HSE gives MnZnS2 (space group Cm) ((001) in-plane biaxial strain of +1%, no out-of-plane cell relaxation) a net magnetic moment μ of 0.00 Bohr magnetons per atom.

GGA-PBE gives RuCS (space group Pmn21) ((100) in-plane biaxial strain of -3.6%) a cell length a of 2.942 Å, a length of lattice vector b of 5.245 Å, a unit-cell parameter c of 4.426 Å, a volumetric mass density of 7.058 g/cc, an average nearest-neighbor distance of 1.821 Å and a shortest S–neighbor distance in the first coordination shell of 1.718 Å.

PET-MAD-S 1.6+D3(BJ) (machine-learned potential) gives Ca4ZnO5 (space group I4/mmm) a V/N of 12.9 Å³ per atom.

GGA-PBEsol predicts that ZrSi5C3Ge3 (space group Pm) has a volumetric mass density of 4.399 g/cc, an average nearest-neighbor distance of 2.051 Å, a cell length a of 7.491 Å, a length of lattice vector b of 3.019 Å, a unit-cell parameter c of 8.401 Å and a conventional unit-cell parameter β of 105.3 °.

r²SCAN+SOC gives a sheet of PbSeO3 a hole eff. mass (directional harmonic avg.) of 2.080 m_e.

DFT-LDA gives Mg2AuCd (space group Fm-3m) a V/N of 17.9 Å³ per atom.

DFT-LDA predicts that ordered GaTe0.5Se0.5 (space group R3m) ((0001) in-plane biaxial strain of +2%, no out-of-plane cell relaxation) has a lowest zone-centre optic mode frequency (negative when imaginary) of 50.04 1/cm.

GGA-PBEsol predicts that cubic BaSnO3 has a V/N of 14.1 Å³ per atom. Experiment gives BaSnO3 (Pm-3m) a volume of 13.87 Å³/atom (diffraction).